DFT results

With HSE06@PBE, we obtain for a sheet of SnGeSeTe (space group Pmc2₁) (layer count 2) (remark: doubtful) an ionization energy of 4.49 eV.
Calculations on a sheet of MnPtS₄ with HSEsol yield an ionization energy of 6.58 eV.
In experiments on HgS (phase not stated), the ionisation energy is 5.9 eV (photoelectric threshold). Calculations on the β-HgS(110) surface (thickness t = 18.7 Å) with hybrid DFT (HSE06) yield an ionization energy of 6.00 eV.
In the lab, WS2 (R3m) shows an ionisation energy of 5.74 eV (film, 1 layer). Calculations on a sheet of 2H-WS₂ (layer count 4) with rev-vdW-DF2 yield an ionization energy of 5.38 eV.
Calculations on the (100) surface of HgMg2SeTe2 (space group Imm2) (9.0 Å film) with HSE06@PBE yield an ionization energy of 5.91 eV.
In experiments on GeSe (orthorhombic (GeS-type, Pnma)), the ionisation energy is 5.47 eV (photoemission). Calculations on a sheet of α-GeSe (space group Pnma) (layer count 4) with PBE0@PBE yield an ionization energy of 5.24 eV.
Calculations on the Al₄PAs₂Sb(010) surface (space group Cm) (thickness t = 8.1 Å) with optB88-vdW yield an ionization energy of 5.34 eV.
Calculations on a (100) film of KMgBi (~7 Å thick, indexed on the ordered crystal's axes, outermost K replaced by In) with PBE+rVV10L yield an ionization energy of 4.49 eV.
Calculations on the MgV₂O₆(110) surface (space group C2/m) (thickness t = 9.8 Å) with DFT (PBEsol) yield an ionization energy of 7.43 eV.
With DFT (PBE), we obtain for the Ga₂Al₂SbAs₃(11-20) surface (space group R3m) (thickness t = 8.3 Å) an ionization energy of 4.99 eV.
With DFT (PBE), we obtain for the t-HfO₂(100) surface (thickness t = 3.6 Å) an ionization energy of 6.19 eV.
With HSE06@PBE, we obtain for the TlNaF₂(11-20) surface (space group R-3m) (thickness t = 5.2 Å) an ionization energy of 5.82 eV.
Experimentally, the (110) surface of InP (F-43m) has an ionisation energy of 5.69 eV ((110) face, photothreshold). With HSE06@PBE, we obtain for the (110) surface of zinc-blende InP (space group F-43m) (10.5 Å film) an ionization energy of 5.58 eV.
With DFT (r2SCAN), we obtain for the Ga₂AlP₂As(010) surface (space group Imm2) (thickness t = 7.8 Å) an ionization energy of 5.60 eV.
With DFT (LDA), we obtain for the (010) surface of diaspore (HAlO2) (space group Pnma) (7.1 Å film) an ionization energy of 6.79 eV.
With DFT (LDA), we obtain for a sheet of ordered WS₁.₅Te₀.₅ (space group Pmn2₁) (1 ML) (remark: doubtful) an ionization energy of 5.01 eV.
Calculations on the ilmenite-type MgSiO₃(0001) surface (thickness t = 18.3 Å) with PBEsol+D3 yield an ionization energy of 4.95 eV.
When HgSe (F-43m) is measured, the ionisation energy is 5.8 eV (photoelectric threshold). With r2SCAN+rVV10, we obtain for the zincblende HgSe(110) surface (thickness t = 13.0 Å) an ionization energy of 5.51 eV.
With WC, we obtain for a sheet of α-PtO₂ (space group P-3m1) (layer count 2) an ionization energy of 7.16 eV.
Calculations on the ordered AlP₀.₅As₀.₅(010) surface (space group Cm) (thickness t = 6.0 Å) with HSE06+D4 yield an ionization energy of 5.95 eV.
Calculations on the (11-20) surface of Ga2SbBi (space group R3m) (9.0 Å film) with DFT (r2SCAN) yield an ionization energy of 4.44 eV.
As measured, AlN (P63mc) has an ionisation energy of 9.5 eV (air-exposed epitaxial film, unchanged after sputter and anneal, synchrotron ARUPS). Calculations on the zincblende AlN(110) surface (thickness t = 6.2 Å) with PBE+D3 yield an ionization energy of 5.80 eV.
With HSE06@PBE, we obtain for the ordered Cs₀.₅K₀.₅F(110) surface (space group P4/mmm) (thickness t = 8.8 Å) an ionization energy of 6.91 eV.
With HSE06@PBE, we obtain for the tetragonal ZrO₂(100) surface (thickness t = 9.0 Å) an ionization energy of 6.27 eV.